Simulation summary

formula, space group, system, functional, average volume per atom [Å³/atom], measured
TiNbGe, No. 139, -, DFT-r2SCAN, 17, -
BaSr2CaTe4, No. 10, -, DFT-r2SCAN, 38, -
SnPt3S8, No. 12, -, r2SCAN+D3(BJ)-ATM, 20, -
L12 Fe3Pt, -, -, DFT-r2SCAN, 13, volume = 14.49 Å³/atom (diffraction)
Sn4ZrS4Se6, No. 156, -, optB88-vdW, 26, -
In4AlPN4, Imm2, -, PET-MAD-S 1.6 (machine-learned potential), 16, -
InGa3Al2P6, No. 25, -, DFT-r2SCAN, 21, -
Ca2NiPtGa, No. 44, -, r2SCAN+rVV10, 20, -
Mg2Cd3S5, No. 44, under biaxial strain of -1% in the (100) plane, DFT-r2SCAN, 24, -
Sr2Bi2O2S3, C2/m, -, DFT-HSE06, 23, -
In3BN3P, No. 156, under biaxial strain of +2% in the (11-20) plane, DFT-HSE06, 15, -
Sc2CF2, No. 166, under biaxial strain of +0.75% in the (0001) plane, rVV10, 13, -
CaAuAgGe2, No. 119, -, r2SCAN+rVV10, 20, -
Hf2NbSe2Te4, No. 156, -, r2SCAN+D3(BJ)-ATM, 28, -
CsCl-type AuMg, -, under biaxial strain of +1.5% in the (001) plane, r2SCAN+SOC, 17, unstrained AuMg (Pm-3m): volume = 17.31 Å³/atom (diffraction)
Mg2AlB6, R-3m, -, DFT-r2SCAN, 9, -
WPd4, I4/m, -, MACE-MPA-0 (machine-learned potential), 15, -
Ca3MgO4, No. 47, -, DFT-HSE06, 13, -
NbMoRh2Al4, P-4m2, -, DFT-r2SCAN, 15, -
SiGe3O8, No. 81, -, DFT-PBEsol, 16, -
Mg5Au3, No. 65, -, PET-OMat-S (machine-learned potential), 19, -
InGaSb2, R3m, -, DFT-PBEsol, 32, -
NaSr2LaSe4, No. 10, -, PET-OMAD-S (machine-learned potential), 29, -
V2Ga, I4/mmm, -, DFT-HSE06, 14, -
KAlGeO4, No. 82, -, PBEsol+D3(BJ), 16, -
In3Al4P4As3, No. 160, -, DFT-PBEsol, 24, -
PtBr2, No. 14, -, DFT-PBEsol, 27, -
KNaRb2Se2, P4mm, -, DFT-HSE06, 37, -
MgZnSi, No. 189, -, revTPSS, 16, -
TaPd3, Pmmn, -, DFT-HSE06, 15, TaPd3 (I4/mmm): volume = 15.01 Å³/atom (diffraction)
Pb2O3, No. 14, uniaxial strain ∥ [100]: +2%, r2SCAN+rVV10, 15, unstrained Pb2O3 (P21/c): volume = 15.28 Å³/atom (diffraction)
NbVO5, No. 31, -, PET-MAD-S 1.6 (machine-learned potential), 13, -